Computed values

Q: What does vdW-DF give for tetragonal Ba2HfO4 (space group I4/mmm, #139)?
A: The theoretical VBM–CBM gap is 3.60 eV.

Q: What does HSE06 give for orthorhombic PZT 50/50 (Pb2ZrTiO6) (space group Pmm2, #25) ((010)-plane biaxial strain: -1.2%)?
A: The theoretical VBM–CBM gap is 3.66 eV.

Q: What does GW (G0W0@PBE) give for ScGa2AlO6 (space group Cm) (at 10 GPa)?
A: The theoretical VBM–CBM gap is 5.23 eV.

Task: estimate the HSE06@PBE result for orthorhombic AlBN2 (space group Pmc21, #26) (+3% [100] uniaxial strain).
Answer: theoretical VBM–CBM gap 5.79 eV

Q: What does WC give for rhombohedral HfZrCSe (space group R3m, #160)?
A: The theoretical VBM–CBM gap is 0.00 eV.

Task: estimate the HSE03 result for trigonal InGaTe2 (space group P3m1, #156).
Answer: theoretical VBM–CBM gap 0.57 eV

Q: What does HSE06@PBE give for β-cristobalite silicon dioxide (space group Fd-3m, #227)?
A: The theoretical VBM–CBM gap is 7.18 eV.
In the lab, SiO2 (amorphous, fused silica) shows a band gap of 9.0 eV (298 K).

Task: estimate the HSE06@PBE result for sphalerite (zinc sulphide) ((001)-plane biaxial strain: +2%).
Answer: theoretical VBM–CBM gap 3.22 eV
When unstrained ZnS (zincblende, F-43m) is measured, the band gap is 3.54 eV (300 K, direct).

Q: What does LDA give for orthorhombic tungsten disulphide (WS2) (space group Pnma, #62)?
A: The theoretical VBM–CBM gap is 0.00 eV.
When WS2 (P63/mmc) is measured, the band gap is 1.4 eV (bulk, indirect).

Task: estimate the r²SCAN+rVV10 result for trigonal W3TaS2Se6 (space group P3m1, #156).
Answer: theoretical VBM–CBM gap 0.00 eV

Task: estimate the HSE06@PBE result for tetragonal KBiZr2O6 (space group P4/mmm, #123).
Answer: theoretical VBM–CBM gap 3.50 eV

Task: estimate the PBE result for monoclinic SnSi3 (space group C2, #5).
Answer: theoretical VBM–CBM gap 0.00 eV

Q: What does HSE06@PBE give for B1 sodium fluoride?
A: The theoretical VBM–CBM gap is 8.25 eV.
Experiment gives it a band gap of 11.5 eV.

Q: What does r²SCAN+SOC give for tetragonal PbBe2Ge2 (space group P4/nmm, #129) (+4.5% [100] uniaxial strain)?
A: The theoretical VBM–CBM gap is 0.00 eV.

Task: estimate the HSE06 result for monoclinic In3GaTe2Se2 (space group C2, #5) (-1.6% [001] uniaxial strain).
Answer: theoretical VBM–CBM gap 0.69 eV

Task: estimate the TASK result for NiSO (space group R3m).
Answer: theoretical VBM–CBM gap 0.00 eV

Task: estimate the HSE06@PBE result for monoclinic bismuth monobromide (BiBr) (space group C2/m, #12).
Answer: theoretical VBM–CBM gap 1.01 eV

Task: estimate the WC result for rhombohedral Zn2HfSnO6 (space group R3, #146) (+0.5% [11-20] uniaxial strain).
Answer: theoretical VBM–CBM gap 2.56 eV

Task: estimate the HSE06 result for Al2PSb (space group R3m) (-1% biaxial strain in the (0001) plane).
Answer: theoretical VBM–CBM gap 1.13 eV

Q: What does PBE0 give for tetragonal germania (GeO2) (space group I41/amd, #141)?
A: The theoretical VBM–CBM gap is 5.05 eV.
In experiments on GeO2 (rutile, P42/mnm), the band gap is 4.68 eV.

Q: What does LAK give for tetragonal HZO (HfZrO4) (space group P-4m2, #115) ((001)-plane biaxial strain: +3.6%)?
A: The theoretical VBM–CBM gap is 4.20 eV.

Q: What does HSE06@PBE give for rhombohedral BAlAsBi (space group R3m, #160)?
A: The theoretical VBM–CBM gap is 0.89 eV.

Q: What does PBEsol give for a sheet of Re2S3Se?
A: The theoretical VBM–CBM gap is 0.00 eV.

Task: estimate the PBEsol result for monoclinic In3GaP4 (space group Cm, #8).
Answer: theoretical VBM–CBM gap 0.59 eV
Measurements on In0.75Ga0.25P (P63mc) find a band gap of 1.6 eV (nanostructure, 10 K, photoluminescence assigned to band-to-band emission).